Simulation summary

## rhombohedral Tm2Te2Se (No. 166)
HSE06 hybrid DFT results
remark: 4f levels left out
theoretical least direct gap: 2.18 eV
theoretical band gap with spin-orbit coupling: 1.21 eV

## norbergite-type Al3BO6
HSE06 hybrid DFT results
theoretical least direct gap: 7.78 eV
density: 3.79 g/cm³

## monoclinic NiAlF7 (No. 4)
HSE06 hybrid DFT results
theoretical least direct gap: 2.24 eV

## hexagonal MgZn2O3 (No. 186)
HSE06 hybrid DFT results
theoretical least direct gap: 3.14 eV
experiment: MgZn2O3 (alloy, P63mc): band gap = 3.99 eV (film, optical transmission)

## monoclinic Cd3Zn(SH)SeS2Cl (No. 11)
HSE06+D3 results
theoretical least direct gap: 2.42 eV
theoretical band gap with spin-orbit coupling: 2.40 eV
density: 4.46 g/cm³
energy above competing phases: 47 meV/atom

## orthorhombic Tm3GaO6 (No. 36)
HSE06 hybrid DFT results
remark: 4f levels left out
theoretical least direct gap: 5.44 eV
theoretical band gap with spin-orbit coupling: 5.31 eV

## trigonal Bi3Mg2Br4 (No. 143)
HSE06 hybrid DFT results
theoretical least direct gap: 0.42 eV

## orthorhombic ScVO4 (No. 63)
HSE06 hybrid DFT results
theoretical least direct gap: 4.71 eV
density: 3.39 g/cm³
energy above competing phases: -25 meV/atom
experiment: ScVO4 (I41/amd): optical gap = 3.49 eV (77 K, lowest band of the luminescence excitation spectrum), density = 3600 kg/m³